DFT results

Compound  Symmetry  System  Functional  Result  measured
CuPt-ordered InAs0.5Sb0.5  -  -  PBEsol  cell parameter a 4.460 Å; lattice constant c 21.88 Å; density 5.633 g/cc; nearest-neighbor distance averaged over all atoms 2.686 Å; smallest first-neighbour distance of arsenic 2.637 Å; largest As–ligand distance in the first coordination shell 2.696 Å  -
BaSrTi2O6  P4/mmm  ε_[001] = +1%, uniaxial  PBEsol  cell parameter a 3.927 Å; lattice constant c 7.947 Å; density 5.645 g/cc; nearest-neighbor distance averaged over all atoms 2.124 Å; smallest first-neighbour distance of strontium 2.746 Å; largest Sr–ligand distance in the first coordination shell 2.777 Å  -
MgCd2Mn3Te6  P4/mmm  -  PBEsol  cell parameter a 4.105 Å; lattice constant c 17.62 Å; density 6.597 g/cc; nearest-neighbor distance averaged over all atoms 2.894 Å; smallest first-neighbour distance of cadmium 2.903 Å; largest Cd–ligand distance in the first coordination shell 2.995 Å  -
Al2SnO5  Cmcm  -  PBEsol  cell parameter a 3.650 Å; lattice parameter b 9.620 Å; lattice constant c 10.06 Å; density 4.751 g/cc; nearest-neighbor distance averaged over all atoms 1.886 Å  -
FeAu7  I4/mmm  -  PBEsol  cell parameter a 5.715 Å; lattice constant c 8.108 Å; density 17.99 g/cc; nearest-neighbor distance averaged over all atoms 2.858 Å; smallest first-neighbour distance of iron 2.858 Å; largest Fe–ligand distance in the first coordination shell 2.862 Å  -
Si3CSn2  P3m1  -  PBEsol  cell parameter a 3.848 Å; lattice constant c 9.784 Å; density 4.416 g/cc; nearest-neighbor distance averaged over all atoms 2.257 Å; smallest first-neighbour distance of silicon 1.883 Å; largest Si–ligand distance in the first coordination shell 2.547 Å  -
PbSnAs2  R3m  -  PBE+D3(BJ)  cell parameter a 4.175 Å; lattice constant c 26.80 Å; density 5.857 g/cc; nearest-neighbor distance averaged over all atoms 2.668 Å  -
Hf2Zr2C3N  R3m  ε_[0001] = +3%, uniaxial  PBEsol  cell parameter a 3.246 Å; lattice constant c 32.89 Å; density 9.785 g/cc; nearest-neighbor distance averaged over all atoms 2.292 Å; smallest first-neighbour distance of zirconium 2.280 Å; largest Zr–ligand distance in the first coordination shell 2.363 Å  -
MgFeO3  R-3  -  PBE  cell parameter a 4.954 Å; lattice constant c 13.71 Å; density 4.381 g/cc; nearest-neighbor distance averaged over all atoms 1.920 Å  -
WMo3S4Te4  Pm  under biaxial strain of -3% in the (001) plane  rev-vdW-DF2  cell parameter a 5.591 Å; lattice parameter b 3.244 Å; lattice constant c 13.78 Å; density 7.378 g/cc; nearest-neighbor distance averaged over all atoms 2.502 Å; smallest first-neighbour distance of molybdenum 2.393 Å  -
W4S3Se4Te  Cm  ε_[010] = +0.8%, uniaxial  r2SCAN+D3(BJ)  cell parameter a 26.75 Å; lattice parameter b 3.303 Å; lattice constant c 5.655 Å; density 8.665 g/cc; nearest-neighbor distance averaged over all atoms 2.472 Å; smallest first-neighbour distance of tellurium 2.696 Å  -
MnGeCl6  R3  -  rev-vdW-DF2  cell parameter a 6.163 Å; lattice constant c 17.19 Å; density 2.999 g/cc; nearest-neighbor distance averaged over all atoms 2.353 Å  -
AuGaH4  Cmmm  -  rev-vdW-DF2  cell parameter a 5.630 Å; lattice parameter b 7.225 Å; lattice constant c 3.407 Å; density 6.486 g/cc; nearest-neighbor distance averaged over all atoms 1.609 Å  -
NaInV2O6  C2/c  -  PBE+U  cell parameter a 10.93 Å; lattice parameter b 10.26 Å; lattice constant c 6.048 Å; interaxial angle β in the conventional cell 106.0 °  -
Au7In3Sn2Bi3  P3m1  under biaxial strain of -0.5% in the (0001) plane  PBE  cell parameter a 4.598 Å; lattice constant c 20.68 Å; density 11.35 g/cc; nearest-neighbor distance averaged over all atoms 2.893 Å; smallest first-neighbour distance of gold 2.788 Å; largest Au–ligand distance in the first coordination shell 3.419 Å  -
Ca2SiCO6  R32  +2.4% biaxial strain in the (0001) plane  PBE  cell parameter a 5.391 Å; lattice constant c 16.54 Å; density 2.588 g/cc; nearest-neighbor distance averaged over all atoms 1.629 Å; smallest first-neighbour distance of carbon 1.309 Å; largest C–ligand distance in the first coordination shell 1.309 Å  -
HfCr2Ni9  I4/mmm  -  PBE  cell parameter a 3.583 Å; lattice constant c 21.77 Å  -
GePb3  P-4m2  at 3 gigapascals  PBE  cell parameter a 4.620 Å; lattice constant c 6.645 Å; density 8.127 g/cc; nearest-neighbor distance averaged over all atoms 2.802 Å; smallest first-neighbour distance of germanium 2.756 Å; largest Ge–ligand distance in the first coordination shell 2.756 Å  -
Ni5S8  C2/m  under biaxial strain of +2% in the (001) plane  PBE  cell parameter a 10.33 Å; lattice parameter b 6.915 Å; lattice constant c 7.637 Å; density 4.402 g/cc; nearest-neighbor distance averaged over all atoms 2.271 Å; smallest first-neighbour distance of nickel 2.214 Å  -
fluorite-type NiSi2  -  -  PBEsol  cell parameter a 5.389 Å; density 4.874 g/cc; nearest-neighbor distance averaged over all atoms 2.334 Å; smallest first-neighbour distance of nickel 2.334 Å; largest Ni–ligand distance in the first coordination shell 2.334 Å  a = 5.395 Å (fluorite), density = 4.89 g/cm³ (cubic)
Fe3CoPdNi  Amm2  -  PBEsol  cell parameter a 3.567 Å; lattice parameter b 3.639 Å; lattice constant c 10.74 Å; density 9.325 g/cc; nearest-neighbor distance averaged over all atoms 2.483 Å  -
CaAl2Si2  P-3m1  +1% biaxial strain in the (0001) plane  PBE  cell parameter a 4.199 Å; lattice constant c 7.041 Å; density 2.320 g/cc; nearest-neighbor distance averaged over all atoms 2.637 Å; smallest first-neighbour distance of silicon 2.532 Å; largest Si–ligand distance in the first coordination shell 2.594 Å  unstrained CaAl2Si2 (P-3m1): a = 4.13, c = 7.145 Å (single crystal, single-crystal X-ray diffraction)
Cs2PbSnBr6  I4/mmm  -  r2SCAN  cell parameter a 8.318 Å; lattice constant c 11.79 Å; density 4.360 g/cc; nearest-neighbor distance averaged over all atoms 3.168 Å  -
Li2Ni3Si  P4332  -  PBE  cell parameter a 6.672 Å  -